DFT results

Compound, Space group, Case, Functional, Remark, Average volume per atom [Å3/atom], observed
Sn2Cd3Se4Te, "Imm2, #44", -, r2SCAN, -, 33, -
Ag4Zn2SiGeSe4Te4, C2, -, MACE-MPA-0 (machine-learned potential), -, 28, -
strontium nitride chloride (Sr2NCl), "R-3m, #166", -, PBEsol, -, 22, volume 22.81 Å³/atom (diffraction)
NiTi2Te4, "C2/m, #12", -, HSEsol+SOC, -, 22, -
Hf2OsIn, "P4/mmm, #123", -, r2SCAN, -, 20, -
Ca2Si3O8, "C2/m, #12", -, r2SCAN, -, 10, -
W4Mo3, "I4/mmm, #139", -, r2SCAN, -, 16, -
VCuCd2, "P4/mmm, #123", -, LAK, -, 18, -
ZnCdGe2As4, "P1, #1", -, PBEsol, -, 24, -
disodium chromate (Na2CrO4), "R-3, #148", (0001) in-plane biaxial strain of +0.5%, LDA, -, 14, unstrained Na2CrO4 (Cmcm): volume 13.84 Å³/atom (diffraction)
Li2SnGeS4, "Cm, #8", -, LAK, -, 23, -
Ta6MoW4Ni, "Imm2, #44", -, BEEF-vdW, -, 17, -
CoPt2Ni9, "P4/mmm, #123", uniaxial strain ε = -0.8% along [100], PBEsol, -, 11, -
C2H3As, Cmc21, -, r2SCAN+rVV10, -, 14, -
stannite-type Cu2ZnSiTe4, -, uniaxial strain ε = +1.5% along [110], PBEsol, -, 26, -
In2SbAs, "P-6m2, #187", -, PBEsol, -, 25, -
PdCoNiAuIn6, "Pm, #6", (001) in-plane biaxial strain of -1.5%, PET-OMat-S (machine-learned potential), -, 20, -
BaSrHgP2, "Cmc21, #36", -, LDA, -, 27, -
Sn8Si7C, "R3m, #160", -, GFN1-xTB (tight binding), -, 25, -
Zn2HfZrN4, P2/m, -, PET-MAD-S 1.6 (machine-learned potential), -, 11, -
MnNbZn6, "P4/mmm, #123", -, SevenNet-l3i5 (machine-learned potential), -, 15, -
orthorhombic tridymite (silicon dioxide), "C2221, #20", uniaxial strain ε = -1% along [100], Tersoff (force field), -, 16, unstrained SiO2 (C2221): volume 15.08 Å³/atom (diffraction)
ScAl3B2N6, "P3m1, #156", under an applied pressure of 10 GPa, r2SCAN, -, 9, -
CrPt2, "Cm, #8", -, r2SCAN, doubtful, 15, -